Simulation summary

MACE-MPA-0 (machine-learned potential) gives SrCuAgSnSSe<sub>3</sub> (P1, no. 1) a Voigt–Reuss–Hill shear modulus of 12.59 GPa, an aggregate Young's modulus Y (VRH) of 33.05 GPa, a ν (Hill average) of 0.312, a longitudinal wave velocity of the polycrystalline aggregate of 2.956 km/s, a speed of sound (shear waves, polycrystal) of 1.545 km/s and a Θ<sub>D</sub> (elastic) of 175.0 K.
r²SCAN+rVV10 gives PbO (lead(II) oxide) (Pnma, no. 62) a cell volume per atom of 18.8 Å^3/atom. Measurements on PbO (P4/nmm) find a volume of 19.88 Å³/atom (300 K, diffraction).
hybrid DFT (HSE06) gives W5Mo3 (P4/mmm) a cell volume per atom of 15.7 Å^3/atom.
HSEsol predicts that LiBaSrCuO<sub>4</sub> (Pmmm, no. 47) has a bulk elastic modulus of 102 GPa.
MACE-MPA-0 (machine-learned potential) predicts that MgZn<sub>5</sub>S<sub>4</sub>Se<sub>2</sub> (P3m1, no. 156) (remark: without LO-TO splitting) has a highest-frequency Γ mode without LO–TO splitting of 351 cm⁻¹.
DFT (LDA) predicts that Mg<sub>2</sub>Si<sub>2</sub>PSbAs<sub>2</sub> (C2, no. 5) ((001) plane strained biaxially by -1.5%) has a cell volume per atom of 23.5 Å^3/atom.
DFT (r2SCAN) gives BaPd<sub>2</sub>Si (R-3m, no. 166) (in the BaPd<sub>2</sub>Ga lattice) an average nearest-neighbor distance of 2.755 Å and a ⟨d<sub>NN</sub>⟩ (Si site, 6-fold coordination) of 2.591 Å.
MACE-MPA-0 (machine-learned potential) predicts that MgLu<sub>2</sub>SiO<sub>6</sub> (R-3, no. 148) has a lowest zone-center optical phonon frequency (negative if imaginary) of 91.29 cm⁻¹.
DFT (PBEsol) gives CdSrO2 (P4/mmm) an enthalpy of formation of -1.80 eV per atom.
DFT (r2SCAN) predicts that RbLiMg3O4 (Cm) has a cell volume per atom of 12.7 Å^3/atom.
DFT (PBEsol) predicts that BaSrCu (I4mm, no. 107) has a lowest zone-center optical phonon frequency (negative if imaginary) of 58.31 cm⁻¹, a basal-plane resistivity due to electron-phonon scattering at 300 K of 45.69 micro-ohm cm, a phonon-induced electrical resistivity in the c direction at 300 K of 47.94 micro-ohm cm, a λ of 0.448 and a 300 K electron mean free path of 4.173 nm.
DFT (PBEsol) predicts that Co<sub>9</sub>Cu<sub>2</sub>Pd (Immm, no. 71) has a bulk elastic modulus of 220 GPa.
DFT (PBEsol) predicts that CdHgSeTe (Pm) (-0.8% uniaxial strain along [001]) has a cell volume per atom of 31.3 Å^3/atom.
hybrid DFT (HSE06) gives RhPdZnAl (P4mm) (+1.5% uniaxial strain along [110]) a cell volume per atom of 13.7 Å^3/atom.
DFT (PBEsol) predicts that TiIrRuSn (I-4m2, no. 119) has a cell volume per atom of 15.4 Å^3/atom.
DFT (PBEsol) predicts that Sr<sub>3</sub>Lu<sub>4</sub>O<sub>9</sub> (R3, no. 146) has a single-crystal elastic constant C33 of 239.2 GPa, a single-crystal elastic constant C44 of 42.49 GPa, a highest phonon frequency at q = 0 for the cell used in the calculation of 662.4 cm⁻¹, a ν (Hill average) of 0.307, a longitudinal wave velocity of the polycrystalline aggregate of 5.123 km/s and a speed of sound (shear waves, polycrystal) of 2.703 km/s.
DFT (r2SCAN) predicts that HgZn<sub>2</sub>SeTe<sub>2</sub> (P3m1, no. 156) has a lowest zone-center optical phonon frequency (negative if imaginary) of 23.27 cm⁻¹, a lattice thermal conductivity (κ<sub>xx</sub> + κ<sub>yy</sub> + κ<sub>zz</sub>)/3 at 300 K of 1.333 W/m-K, a lattice thermal conductivity κ<sub>⊥</sub> (normal to c) at 300 K of 1.545 W/m-K, a lattice thermal conductivity in the c direction at 300 K of 0.910 W/m-K and a Tr(κ<sub>L</sub>)/3 at 300 K with zero isotopic mass variance of 1.347 W/m-K.
r²SCAN+D3(BJ) gives BiSbSeTe<sub>2</sub> (P2/m, no. 10) (+1.5% axial strain in the [010] direction) a lowest zone-center optical phonon frequency (negative if imaginary) of 39.62 cm⁻¹.
OFR2 gives Mn<sub>2</sub>Ge (P6<sub>3</sub>/mmc, no. 194) ((0001) plane strained biaxially by -1%) a cell volume per atom of 12.2 Å^3/atom.
MACE-MPA-0 (machine-learned potential) predicts that Ca2Sn3 (Immm) has a cell volume per atom of 29.8 Å^3/atom.
DFT (r2SCAN) predicts that Mn<sub>2</sub>OsSn (F-43m, no. 216) has a density of states within about 0.2 eV of the Fermi energy of 0.295 states/eV per atom, a Fermi velocity averaged over the Fermi surface of 4.928 10⁵ m/s, a spin polarisation of the electronic states near the Fermi level of 50.40 % and a largest on-site spin moment of 4.072 Bohr magnetons.
DFT (PBEsol) gives SrAuIn2Ge (I4mm) (+0.5% uniaxial strain along [110]) (remark: without LO-TO splitting) a highest-frequency Γ mode without LO–TO splitting of 205 cm⁻¹.
MACE-MPA-0 (machine-learned potential) gives Y<sub>3</sub>PBi<sub>2</sub> (P-3m1, no. 164) (remark: without LO-TO splitting) a highest-frequency Γ mode without LO–TO splitting of 233 cm⁻¹.
MACE-MPA-0 (machine-learned potential) predicts that Cs<sub>2</sub>Y<sub>2</sub>S<sub>3</sub>Te (P3m1, no. 156) ((0001) plane strained biaxially by -4.5%, remaining dimensions unchanged) has a strain energy per atom of 37.80 meV atom⁻¹ and a half-trace of the in-plane stress tensor (compression negative) of -4.642 GPa.
SOGGA11 predicts that Cs<sub>3</sub>KLi<sub>2</sub>P<sub>2</sub> (Pm, no. 6) (remark: doubtful: it includes the strain energy of another functional's geometry) has an enthalpy of formation of -0.18 eV per atom.
rMS-RPBEl predicts that CsRbPb<sub>2</sub>Cl<sub>6</sub> (Pmn2<sub>1</sub>, no. 31) (remark: doubtful: it relaxed to a cell whose proportions differ from the given one's by over 8%) has a cell volume per atom of 38.0 Å^3/atom.
DFT (PBEsol) predicts that Ta2VNi (P4/mmm) has a bulk elastic modulus of 216 GPa.
hybrid DFT (HSE06) predicts that zinc-blende silver bromide has a theoretical band-gap energy of 2.46 eV. In experiments on AgBr (Fm-3m), the band gap is 2.71 eV (single crystal, indirect, cryogenic temperature).
TASK predicts that ThCdNAs (R-3m, no. 166) has a CBM effective mass of 0.42 m_e.
r²SCAN+SOC predicts that Ag2HgSiSe3Te (Cm) (+1.5% biaxial strain in the (001) plane) has a theoretical band-gap energy of 0.20 eV.
DFT (LDA) gives MgZnO<sub>2</sub> (P4/mmm, no. 123) (-1.5% axial strain in the [110] direction) a theoretical band-gap energy of 1.83 eV. Experimentally, MgZnO2 (alloy, P63mc) has a band gap of 4.5 eV (film).
DFT (PBEsol) predicts that FeTiF<sub>6</sub> (P-1, no. 2) (remark: not the ground state) has a theoretical band-gap energy of 0.00 eV.